rhombohedral LiNO3 (R-3c)
functional: r2SCANh
lattice parameter a: 4.660 Å
c-axis lattice parameter: 14.952 Å
observed: a = 4.692, c = 15.22 Å

KCl
functional: GGA-PBEsol
lattice parameter a: 6.243 Å
observed: a = 6.27 Å (NaCl type)

β-FeSi2
functional: LDA
lattice parameter a: 9.725 Å
b lattice parameter: 7.650 Å
c-axis lattice parameter: 7.687 Å
observed: a = 9.877, b = 7.814, c = 7.83 Å (beta, orthorhombic, Cmce setting, powder XRD, on the paper's own axes)

monoclinic NiP2 (C2/c)
functional: HSE
lattice parameter a: 6.464 Å
b lattice parameter: 5.570 Å
c-axis lattice parameter: 5.597 Å
angle between the a and c axes: 119.14 deg
observed: a = 6.374, b = 5.616, c = 5.629 Å (single crystal, 100 K, single-crystal X-ray diffraction, on the paper's own axes)

cubic Ni2ZrSn (Fm-3m)
functional: vdW-DF2
lattice parameter a: 6.471 Å
observed: a = 6.266 Å (diffraction)

cubic CeIn3 (Pm-3m)
functional: LDA
lattice parameter a: 4.572 Å
observed: a = 4.691 Å (diffraction)

GdAg2 (I4/mmm)
functional: HSEsol
lattice parameter a: 3.727 Å
c-axis lattice parameter: 9.210 Å
observed: a = 3.728, c = 9.296 Å (MoSi2 type, X-ray diffraction)

monoclinic MoO2
functional: rVV10
lattice parameter a: 5.610 Å
b lattice parameter: 4.919 Å
c-axis lattice parameter: 5.703 Å
angle between the a and c axes: 119.81 deg
observed: a = 4.86, c = 2.79 Å (distorted rutile, rutile-type subcell of distorted form, on the paper's own axes)

AlB2-type UB2
functional: GGA-PBEsol
lattice parameter a: 3.055 Å
c-axis lattice parameter: 3.979 Å
observed: a = 3.131, c = 3.987 Å (AlB2 type)

monoclinic KBaB5O9 (P21/c)
functional: PBE+D3
lattice parameter a: 6.712 Å
b lattice parameter: 14.548 Å
c-axis lattice parameter: 8.460 Å
angle between the a and c axes: 104.74 deg

orthorhombic KNb3O8 (Cmcm)
functional: GGA-PBE
lattice parameter a: 3.817 Å
b lattice parameter: 21.673 Å
c-axis lattice parameter: 9.077 Å
observed: a = 3.799, b = 21.16, c = 8.903 Å (diffraction, on the paper's own axes)

demicheleite-(Br) (BiSBr)
functional: PBE0
lattice parameter a: 8.244 Å
b lattice parameter: 4.053 Å
c-axis lattice parameter: 10.866 Å
observed: a = 8.02, b = 4.01, c = 9.7 Å (diffraction, on the paper's own axes)

tetragonal La2O2Te (I4/mmm)
functional: LDA
lattice parameter a: 4.048 Å
c-axis lattice parameter: 12.831 Å
observed: a = 4.123, c = 13.096 Å (diffraction)

hcp Er
functional: LDA
lattice parameter a: 3.444 Å
c-axis lattice parameter: 5.365 Å
observed: a = 3.559, c = 5.585 Å (hcp, 297 K)

skutterudite RhAs3
functional: RPBE
lattice parameter a: 8.620 Å
observed: a = 8.443 Å

orthorhombic KGaSnSe4 (I222)
functional: r2SCANh
lattice parameter a: 6.454 Å
b lattice parameter: 8.324 Å
c-axis lattice parameter: 8.286 Å

orthorhombic La4FeSb2Se10 (Pbcm)
functional: GGA-PBEsol
lattice parameter a: 15.495 Å
b lattice parameter: 7.815 Å
c-axis lattice parameter: 13.575 Å
observed: a = 15.596, b = 7.869, c = 13.96 Å (293 K, diffraction, on the paper's own axes)

Y3Ga5O12 (Ia-3d)
functional: rev-vdW-DF2
lattice parameter a: 12.346 Å
observed: a = 12.27 Å (garnet)

CsCdAuS2 (Cmme)
functional: r2SCAN+rVV10
lattice parameter a: 6.532 Å
b lattice parameter: 13.949 Å
c-axis lattice parameter: 6.056 Å
observed: a = 6.583, b = 14.055, c = 6.037 Å (diffraction, on the paper's own axes)

Yb (Fm-3m)
functional: PBE0
lattice parameter a: 5.510 Å
observed: a = 5.46 Å (fcc, 298 K)

alpha-Bi2Mo3O12
functional: rVV10
remark: it relaxed far from the starting structure
lattice parameter a: 7.592 Å
b lattice parameter: 11.816 Å
c-axis lattice parameter: 11.917 Å
angle between the a and c axes: 109.28 deg

monoclinic LaVI5O16 (P21/c)
functional: r²SCAN
lattice parameter a: 7.521 Å
b lattice parameter: 18.117 Å
c-axis lattice parameter: 12.679 Å
angle between the a and c axes: 124.25 deg

ScNi2 (Fd-3m)
functional: LDA
lattice parameter a: 6.730 Å
observed: a = 6.926 Å (C15 Cu2Mg type)

KDP-type NH6AsO4
functional: vdW-DF2
lattice parameter a: 7.774 Å
c-axis lattice parameter: 7.895 Å
observed: a = 7.7, c = 7.716 Å (tetragonal, paraelectric, 293 K)

CsCl-type ScPd
functional: revPBE
lattice parameter a: 3.339 Å
observed: a = 3.283 Å (CsCl type)

body-centered cubic K
functional: revPBE
lattice parameter a: 5.419 Å
observed: a = 5.33 Å (bcc)

Pb7O4(BO3)Br3 (C2/c)
functional: r2SCAN+rVV10
lattice parameter a: 16.138 Å
b lattice parameter: 8.919 Å
c-axis lattice parameter: 21.201 Å
angle between the a and c axes: 97.79 deg

zinc-blende CdSe (F-43m)
functional: GGA-PBEsol
lattice parameter a: 6.082 Å
observed: a = 6.084 Å (sphalerite)

alpha-ThC2 (C2/c)
functional: r²SCAN
lattice parameter a: 6.743 Å
b lattice parameter: 4.251 Å
c-axis lattice parameter: 6.744 Å
angle between the a and c axes: 103.31 deg
observed: a = 6.691, b = 4.231, c = 6.744 Å (monoclinic C2/c, powder, on the paper's own axes)

tetragonal MnGeAs2 (I-42d)
functional: optB88-vdW
lattice parameter a: 5.812 Å
c-axis lattice parameter: 11.125 Å

TlAgTe2 (I-4m2)
functional: revPBE+D3
lattice parameter a: 3.340 Å
c-axis lattice parameter: 19.674 Å
observed: a = 3.92, c = 15.22 Å (298 K)

half-Heusler TiNiSn (F-43m)
functional: HSEsol
lattice parameter a: 5.832 Å
observed: a = 5.927 Å (MgAgAs type (half-Heusler))